Crystal & Symmetry & System & measured & Theory & Volume [Å³/atom] \\
\hline
La4N2O3 & C2/m & - & - & PBEsol & 18.8 \\
GaBAsSb & Pmm2 & at 3 GPa & - & OFR2 & 19.7 \\
NaY2AgSe4 & P2/m & P = 4 GPa & - & r2SCAN & 23.2 \\
Cd4ZnS2Te3 & R3m & - & - & PBEsol & 28.9 \\
Y2PdAg & P4/mmm & (110) biaxial strain, ε = -1% & - & HSE06 & 22.6 \\
HfZrO4 & P-4m2 & - & - & vdW-DF-cx & 11.1 \\
La2NiP2 & I4/mmm & - & - & HSE12s & 25.0 \\
BN & P-6m2 & - & BN (F-43m): volume 5.91 Å³/atom (diffraction) & rVV10 & 9.1 \\
Mg4SnSe2Te3 & R3m & - & - & HSE06 & 25.0 \\
Li2ZnBr4 & P-42m & - & Li2ZnBr4 (Pnma): volume 24.79 Å³/atom (diffraction) & r2SCAN & 27.3 \\
BaSrPdGa & R3m & - & - & HSE06 & 37.1 \\
Heusler Co2MnTi & Fm-3m & - & - & PBEsol & 11.9 \\
Cs2La2ZnCdS6 & Amm2 & - & - & PBEsol & 29.5 \\
AlBN2 & Pm & (100) biaxial strain, ε = +2.4% & - & rev-vdW-DF2 & 9.9 \\
Mg2CdHg4Se7 & R3m & - & - & PET-OMat-S+D3(BJ) (machine-learned potential) & 28.3 \\
MoWTe4 & P-3m1 & 2 + 2 superlattice & - & rVV10 & 26.6 \\
KSbSe2 & C2/c & - & KSbSe2 (P-1): volume 30.48 Å³/atom (diffraction) & PBEsol & 32.0 \\
Hf4AlPb & I422 & - & - & PBEsol & 21.1 \\
InGaP2 & P3m1 & -2.25% [1-100] uniaxial strain & - & r2SCAN & 22.7 \\
CaSnS2 & P4/nmm & starting structure Pmn2_1 & - & r2SCAN & 24.1 \\
RuAl2 & I4/mmm & -2.25% [110] uniaxial strain & - & LDA & 13.3 \\
KLi2F3 & Immm & - & - & HSE06 & 11.6 \\
SrPdTe & P-6m2 & - & - & vdW-DF3-opt1 & 26.2 \\
D022 VNi3 & I4/mmm & - & volume 11.31 Å³/atom (diffraction) & LAK & 11.4 \\